{"formula": "BeCu2SiS4", "sg": "#121", "xc": "BEEF-vdW", "volume per atom [Å³ per atom]": 17}
{"formula": "MoAs2 (molybdenum diarsenide)", "sg": "#12", "xc": "r2SCAN", "volume per atom [Å³ per atom]": 17, "measured": "MoAs2 (C2): volume = 16.77 Å³/atom (diffraction)"}